First-principles data

compound	symmetry	case	method	remark	result	experiment
SnZn2Se2Te	P3m1	-	DFT (LDA)	doubtful: it relaxed to a cell whose proportions differ from the given one's by over 8%	DOS within ~0.2 eV of EF 0.171 states/eV per atom	-
Pb2SnS2Te	Immm	-	DFT-PBE	-	average volume per atom 28.9 Å³/atom	-
In	Im-3m	-	rev-vdW-DF2	doubtful	average electron speed at the Fermi level 14.35 10⁵ m/s	-
GeBi4Te7	P-3m1	-1.5% uniaxial strain along [0001], other dimensions held	WC	-	calculated bandgap 0.32 eV	unstrained GeBi4Te7 (P-3m1): band gap 0.21 eV (electrical resistivity)
MoSSe	P-3m1	-	PBE+D3(BJ)	-	calculated direct band gap 1.585 eV	-
sodium ferrite	C2/m	+2.4% biaxial strain in the (100) plane	DFT-PBE	-	magnetic moment 0.00 μB per atom	unstrained NaFeO2 (R-3m): saturation moment per atom 1.25 μB (in a saturating field, pulsed-field magnetization to 25 T)
Ni7Al2Ge2	P-6m2	-2.25% biaxial strain in the (0001) plane	DFT (LDA)	-	DOS within ~0.4 eV of EF 0.478 states/eV per atom	-
Fe2CoNi	P4/mmm	-	r²SCAN+rVV10	doubtful: it includes the strain energy of another functional's geometry	E_form -0.04 eV/atom	-
MnFe6Ni	P4/mmm	-	DFT-PBE	-	DOS within ~0.2 eV of EF 1.156 states/eV per atom; spin polarization near the Fermi level -1.15 %; maximum local spin moment 2.452 Bohr magnetons	-
ScPb2NbO6	Amm2	-1% biaxial strain in the (100) plane	PET-OMAD-S (machine-learned potential)	-	strain energy Es 1.577 meV atom⁻¹; half-trace of the in-plane stress tensor (compression negative) -1.911 GPa	-
AlCdInO4	R3m	at 7.5 GPa	PET-OMat-S (machine-learned potential)	-	frequency of the lowest Γ-point optical mode (negative values denote imaginary frequencies) 67.32 cm^-1	-
GaAl6As7	R3m	+3.38% shear strain between [0001] and [1-100]	PET-MAD-S 1.6 (machine-learned potential)	-	strain energy Es 2.862 meV atom⁻¹; shearing stress 1.205 GPa	-
anatase titanium dioxide	I41/amd	+2% uniaxial strain along [110], other dimensions held	Buckingham (force field)	-	frequency of the lowest Γ-point optical mode (negative values denote imaginary frequencies) 218.9 cm^-1	-
α-silicon nitride	P31c	-	HSE06@PBE	-	calculated direct band gap 6.194 eV	optical gap 5.6 eV (powder, diffuse reflectance edge)
HfRhGe	P-62m	-2% biaxial strain in the (0001) plane	DFT-r2SCAN	-	lattice strain Δd/d0 of the (0001) planes 2.196 %	-
TiSi6C7	R3m	-	rSCAN	-	hole conductivity effective mass (directional harmonic mean) 0.779 m_e	-